Calculated properties

K$_{2}$MgTe$_{2}$ (space group #72) / HSE06 / calculated minimum direct band gap: 3.41 eV
Ba(O$_{2}$)$_{3}$ (space group #15) / HSE06 / calculated minimum direct band gap: 1.29 eV
Cu$_{2}$SiTe$_{2}$Se (space group #36) / HSE06 / calculated minimum direct band gap: 1.20 eV / calculated band gap with SOC: 0.95 eV
CaSn$_{2}$O$_{3}$ (space group #62) / HSE06 / calculated minimum direct band gap: 2.46 eV / calculated band gap with SOC: 2.42 eV / density: 4.75 g/cm3 / decomposition energy (negative if stable): 93 meV per atom
SrLa2Mg3Sb2O12 (space group P1) / r²SCANh / calculated minimum direct band gap: 5.33 eV / density: 5.95 g/cm3 / decomposition energy (negative if stable): 35 meV per atom
Ag$_{2}$B$_{2}$TeS$_{3}$ (space group #5) / r2SCAN / calculated minimum direct band gap: 1.82 eV
brownmillerite-type dicalcium aluminate / HSE06 / calculated minimum direct band gap: 5.32 eV
SrMnS$_{2}$ (space group #62) / HSE06 / calculated minimum direct band gap: 3.26 eV
BiZnO$_{3}$ (space group #146) / HSE06 / calculated minimum direct band gap: 2.25 eV
magnetoplumbite-type strontium hexaaluminate / HSE06 / calculated minimum direct band gap: 6.57 eV / calculated band gap with SOC: 6.57 eV; vs measured: band gap = 7.6 eV (magnetoplumbite, approximate)
CsYCdSe$_{3}$ (space group #63) / HSE06 / calculated minimum direct band gap: 3.14 eV; vs measured: optical gap = 2.54 eV (for light along the 11.1 Å axis, at an unstated temperature, by optical absorption, on a single crystal)
LiMgAlF6 (space group P321) / HSE06 / calculated minimum direct band gap: 10.52 eV
lithium antimonate (space group #161) / HSE06 / calculated minimum direct band gap: 3.98 eV / calculated band gap with SOC: 3.88 eV / density: 5.77 g/cm3 / decomposition energy (negative if stable): 27 meV per atom
MoSeS (space group P-3m1) / HSE06+D3 / calculated minimum direct band gap: 2.17 eV / density: 6.41 g/cm3 / decomposition energy (negative if stable): 20 meV per atom
Ca$_{3}$Al$_{2}$Si$_{3}$O$_{12}$ (space group #230) / HSE06 / calculated minimum direct band gap: 7.06 eV / density: 3.60 g/cm3 / decomposition energy (negative if stable): -7 meV per atom; vs measured: density = 3.59 g/cm³ (grossular, synthetic)
weberite-type La$_{3}$TaO$_{7}$ (space group #63) / HSE06 / calculated minimum direct band gap: 5.13 eV; vs measured: band gap = 4.6 eV (orthorhombic weberite)